First-principles data

When AuSbO2 (space group P3m1) is calculated with LAK (remark: doubtful), the me* is 0.98 m₀.
When corundum-type In2O3 (biaxially strained by +2.4% in the (0001) plane) is calculated with GGA-PBE, the strain perpendicular to the (0001) plane is -2.292 %.
When GaScY6N8 (space group C2/m) (uniaxially strained by -1% along [001]) is calculated with GGA-PBE, the me* is 0.22 m₀.
When Hf2LaNaO6 (space group I-42m) is calculated with MACE-MPA-0+D3(BJ) (machine-learned potential), the average volume per atom is 13.2 Å^3/atom.
We ran HSE on a sheet of PbSTe and found that its theoretical bandgap is 0.00 eV.
We ran PET-OMat-S (machine-learned potential) on Zn2Cd3Mg3S8 (space group C2/m) (pressurized to 6 GPa) and found that its average volume per atom is 17.5 Å^3/atom.
We ran PET-OMat-S+D3(BJ) (machine-learned potential) on half-Heusler NiLuSb (space group F-43m) and found that its compression modulus is 104 GPa.
We ran r²SCAN on Ni2P (space group P-62m) (uniaxially strained by -3.6% along [0001]) and found that its average volume per atom is 10.8 Å^3/atom. Experiment gives unstrained Ni2P (P-62m) a volume of 11.17 Å³/atom (diffraction).
When SnMg4SiO8 (space group P3m1) is calculated with GGA-PBEsol, the E_form is -2.51 eV atom⁻¹.
When K2TaNbO6 (space group Fm-3m) is calculated with MACE-MPA-0 (machine-learned potential), the relative total energy (Pm phase taken as zero) is 1.82 meV per atom.
When AgAl3 (space group C2/m) (started as P-1) is calculated with GGA-PBE, the average volume per atom is 16.8 Å^3/atom.
We ran GGA-PBE on GaIn7P4As4 (space group Pmm2) (biaxially strained by +1.6% in the (001) plane) and found that its longest center-to-vertex distance in the As coordination polyhedron is 2.683 Å and its strain perpendicular to the (001) plane is -1.766 %.
We ran LDA+SOC on Sn5Ge (space group Cm) (+3.6% biaxial strain in the (010) plane) (remark: doubtful) and found that its D(E) averaged from about 0.4 eV below to about 0.4 eV above EF is 0.143 states/eV per atom.
We ran GGA-PBEsol on baddeleyite (ZrO2) (pressurized to 8 GPa) and found that its a-axis length is 5.013 Å, its b-axis lattice constant is 5.215 Å, its c is 5.114 Å, its density is 6.182 g/cc, its average nearest-neighbour interatomic distance is 2.054 Å and its minimum first-shell distance around O is 2.025 Å. In experiments on ZrO2 (monoclinic (baddeleyite), P21/c), a = 5.145, b = 5.208 Å (on the paper's own axes). In experiments on ZrO2 (monoclinic, P21/c) at ambient pressure, the density is 5.83 g/cm³.
We ran LAK on PbZn4Se5 (space group R3m) and found that its me* is 1.01 m₀.
We ran r²SCAN on TiHfCN (space group P4/mmm) (-1.6% biaxial strain in the (100) plane) and found that its theoretical bandgap is 0.00 eV.
We ran PET-OMAD-S (machine-learned potential) on GeSi5 (space group P3m1) (pressurized to 3 GPa) and found that its average volume per atom is 19.7 Å^3/atom.
When WMo3N4 (space group P-6m2) (+3% biaxial strain in the (0001) plane) is calculated with GGA-PBE, the theoretical bandgap is 0.00 eV.
When Ni6Co3SrAs5 (space group P63/mmc) is calculated with GGA-PBE, the net magnetization is 0.00 μB per atom.
We ran PET-OMAD-S (machine-learned potential) on AlIn2Sb3 (space group I-4m2) and found that its E_form is -0.08 eV atom⁻¹.
When InAuK2Br6 (space group Fm-3m) is calculated with HSEsol, the theoretical bandgap is 0.00 eV.
We ran PET-OMat-S (machine-learned potential) on ordered Hf0.5Ti0.5O2 (space group I41/amd) and found that its average volume per atom is 12.3 Å^3/atom.
When TaNb2VO10 (space group P-4) (-3.6% biaxial strain in the (001) plane) is calculated with MACE-MPA-0 (machine-learned potential), the average volume per atom is 13.9 Å^3/atom.
When AlP (space group P-6m2) is calculated with rev-vdW-DF2, the D(E) averaged from about 0.2 eV below to about 0.2 eV above EF is 0.154 states/eV per atom, the mean carrier speed at the Fermi energy is 4.006 10⁵ m/s, the shear modulus (VRH average) is 7.59 GPa, the Hill-averaged Young's modulus is 21.71 GPa, the C11 is 150.0 GPa and the C12 is 147.3 GPa.